DFT results

At the DFT (LDA) level, InAlO3 (R3m) shows a volume of 11.5 Å³ per atom.
Measurements on unstrained ZnSnO3 (R-3) find a band gap of 3.7 eV (powder, optical absorption). At the DFT (PBE) level, monoclinic ZnSnO3 (C2/m, #12) (+2% [010] uniaxial strain, lateral dimensions fixed) shows a theoretical band gap of 0.59 eV.
At the DFT (PBEsol) level, layered LiCoO2 (R-3m, #166) (uniaxial strain ∥ [0001]: +3%) shows a mean transverse strain of -0.432 %.
In experiments on Au (Fm-3m), the volume is 16.88 Å³/atom (293 K, diffraction). At the AM05 level, cubic Au (Fm-3m, #225) shows a volume of 16.9 Å³ per atom.
Experiment gives Li2WO4 (trigonal, R-3) a formation enthalpy of -1604 kJ/mol, or -2.375 eV/atom. According to DFT (r2SCAN), cubic Li2WO4 (Fd-3m, #227) (remark: doubtful: it includes the strain energy of another functional's geometry) has an energy of formation of -2.40 eV per atom.
At the PET-OMat-S (machine-learned potential) level, Fe3CoNi3 (Cm) shows a bulk modulus of 156 GPa.
At the PBE+D3 level, monoclinic Zn2SnGeN4 (Pc, #7) shows a mean electron mass of 0.11 electron masses.
According to vdW-DF-C09, rhombohedral SiC (R-3m, #166) has a density of states within about 0.2 eV of the Fermi level of 0.314 states/eV per atom.
At the DFT (PBEsol) level, PtPd2NiSi4 (Pm) (-1.5% biaxial strain in the (001) plane) shows a density of states within about 0.2 eV of the Fermi level of 0.280 states/eV per atom, an energy relative to the unstrained cell of 5.751 meV/atom and a mean in-plane stress, positive in tension of -4.337 GPa.
At the DFT (PBEsol) level, a freestanding sheet of HfSeO (strained +0.5% along both in-plane axes) shows an energy relative to the unstrained cell of 0.726 meV/atom and a mean in-plane stress, positive in tension of 0.781 N/m.
According to DFT (PBEsol), cubic VRhCd2 (Fm-3m, #225) (remark: doubtful) has a volume of 16.0 Å³ per atom.
According to DFT (PBEsol), cubic Sr2WReO6 (Fm-3m, #225) has a volume of 12.5 Å³ per atom.
At the DFT (PBE) level, monoclinic GeSi3C3Sn (Cm, #8) (+0.5% (100) biaxial strain) shows a volume of 14.2 Å³ per atom.
According to revPBE, monoclinic ordered Ta0.5Nb0.5Mo (P2/m, #10) has a density of states within about 0.2 eV of the Fermi level of 0.706 states/eV per atom and a mean Fermi velocity of 5.738 10⁵ m/s.
According to DFT (PBEsol), TaZrTi2N4 (C2/m) (on the lattice of HfZrTi2N4) has a theoretical band gap of 0.00 eV.
According to rSCAN, trigonal YAl4BN6 (P3m1, #156) has a hole mass (harmonic mean over directions) of 0.968 m_e.
According to PET-MAD-S 1.6 (machine-learned potential), hexagonal BeSiN2 (P-6m2, #187) has an energy of formation of -0.26 eV per atom.
As measured, unstrained BaZrO3 (cubic perovskite, Pm-3m) has a smallest direct gap of 4.86 eV (UV-visible transmittance). At the GW (G0W0 from LDA) level, cubic BaZrO3 (Pm-3m) (+1.6% biaxial strain in the (110) plane, other dimensions held) shows a theoretical smallest direct gap of 4.858 eV.
At the DFT (PBEsol) level, trigonal Cd4Zn2SeS5 (P3m1, #156) shows a density of 4.863 g/cm³, a mean distance to the nearest neighbour of 2.438 Å, a lattice constant a of 4.021 Å, a lattice constant c of 19.98 Å and a mean distance from the Zn site to its 4 nearest neighbours of 2.389 Å.
Experiment gives SnO2 (P42/mnm) a band gap of 3.6 eV (n-type). According to DFT (PBEsol), fluorite-type SnO2 (Fm-3m) (remark: doubtful: the gap is so narrow that the bands may be crossed or inverted) has a theoretical smallest direct gap of 1.501 eV.
According to DFT (PBE), hexagonal WHfS4 (P-6m2, #187) (using the WVS4 cell parameters) has a density of states within about 0.2 eV of the Fermi level of 0.153 states/eV per atom.
At the DFT (PBEsol) level, a freestanding sheet of PbSnCl4 (+2% uniaxial strain along the shortest lattice vector) shows an ionization potential of 6.62 eV.
According to DFT (PBEsol), tetragonal Zn4ZrSb2As2 (P4/mmm, #123) (-3% (001) biaxial strain) has a theoretical band gap of 0.00 eV.
When La2CuO4 (Cmce) is measured, the volume is 13.58 Å³/atom (diffraction). According to DFT (PBE), high-temperature tetragonal La2CuO4 has a volume of 13.7 Å³ per atom.